Simulation summary

| crystal | space group | case | theory | result | experiment |
|---|---|---|---|---|---|
| Si39C41 | P1 | - | r2SCAN | atomic volume 10.2 Å^3/atom | - |
| orthorhombic PdTeO₄(110) slab | Cmmm | - | r2SCAN | E_vac − E_F 4.51 eV | - |
| BiAsO3 | Pna21 | - | r2SCAN | crystallographic density D_x 6.44 g/cc; cohesive energy 4.04 eV per atom | - |
| tetragonal ScTi₁₅O₃₂ | I4̄m2 | - | r2SCAN | computed band gap 0.00 eV | - |
| YHfAg6 | P4mm | - | r2SCAN | shear modulus G 28 GPa; Young modulus 77 GPa | - |
| zinc-blende aluminum nitride | - | - | r2SCAN | crystallographic density D_x 3.27 g/cc; E_compound − E_competing phases 24 meV/atom; cohesive energy 5.81 eV per atom | AlN (P63mc): cohesive energy 5.85 eV per atom (with the zero-point energy taken out); AlN (hexagonal, P63mc): density 3.255 g/cm³ (298 K) |
| trigonal CsTh₂AsP₂(0001) slab | P3̄m1 | - | r2SCAN+rVV10 | surface energy σ 0.51 J m-2 | - |
| tetragonal FeGaCrO₄ | P4₁22 | - | r2SCAN | crystallographic density D_x 5.47 g/cc; E_compound − E_competing phases 30 meV/atom; cohesive energy 5.19 eV per atom | - |
| hexagonal W₂Co₃Si(101̄0) slab | P6₃/mmc | ISPIN = 1 | PBEsol | surface energy σ 3.26 J m-2 | - |
| tetragonal ZrTiSi | I4/mmm | - | PBEsol | atomic volume 17.1 Å^3/atom | - |
| trigonal Ti₂InN | P3̄m1 | - | r2SCAN | crystallographic density D_x 6.35 g/cc; cohesive energy 5.19 eV per atom; DOS(E_F) 0.691 per eV per atom | Ti2InN (hexagonal, P63/mmc): density 6.54 g/cm³ (X-ray density) |
| triclinic InGa₂S₄(011) slab | P1 | - | r2SCAN+rVV10 | surface energy σ 0.54 J m-2 | - |
| hexagonal LuSc₂N | P6₃/mmc | - | r2SCAN | largest atomic magnetic moment 0.30 Bohr magnetons; net magnetization 0.00 T; abs((N_↑ − N_↓)/(N_↑ + N_↓)) at E_F 0.00 %; magnetic energy difference ΔE = E_other − E_FM (lowest-energy other order) -7 meV per magnetic atom | - |
| rhombohedral ScTaMnCo₃(101̄1) slab | R3m | - | r2SCAN | surface energy σ 2.31 J m-2 | - |
| tetragonal Sc₂SnO₂ | I4/mmm | - | r2SCAN+rVV10 | bulk modulus K 83 GPa | - |
| Ni3Ga2Ge | P-6m2 | ion: C, by: interstitial, directions: 1 | a learned potential (on structures that it relaxed and DFT didn't) | MLFF-predicted migration energy E_m of C_i along the easiest route 0.59 eV | - |
| KDySe2 | R-3m | - | HSE06 | enthalpy of formation -1.97 eV per atom | - |
| cubic LaPt₃ | Pm3̄m | Bᵢ defect | r2SCAN | B–host binding energy for a single guest atom 2.12 eV; lattice volume expansion due to a single boron interstitial 7.8 Å^3; change in total magnetization of the cell upon insertion of one B atom 0.00 Bohr magnetons | - |
| InPO4 | I41/amd | - | HSE06 | computed smallest direct band-gap energy E_g,dir 5.14 eV; computed E_gap with SO coupling 5.14 eV | InPO4 (Cmcm): band gap 3.8 eV |
| triclinic CaGa₂SiO₆ | P1̄ | - | r2SCAN | enthalpy of formation -2.68 eV per atom | - |
| HgCd3TeSe3 | R3m | - | r2SCAN+rVV10 | net spin moment 0.00 μB/atom | - |
| MoTeSe | P321 | - | rev-vdW-DF2 | sliding barrier ΔE_slide 0.21 meV/Å²; energy barrier for interlayer sliding at the more resistant gap if two exist 0.35 meV/Å² | - |
| orthorhombic Cu₂InGaPb₄ | Ima2 | - | r2SCAN | bulk modulus K 54 GPa | - |
| tetragonal CsBa₂La₂AlTi₂Ta₂O₁₆ | P4/mmm | - | a learned potential, on a structure that the potential relaxed and DFT didn't | volume after relaxation with a machine-learning interatomic potential instead of DFT 13.58 Å^3/atom; MLIP formation energy (MLIP-relaxed structure, no DFT relaxation) -3.426 eV per atom; MLIP energy above competing phases (MLIP-relaxed structure, no DFT relaxation) 0.0 meV/atom | - |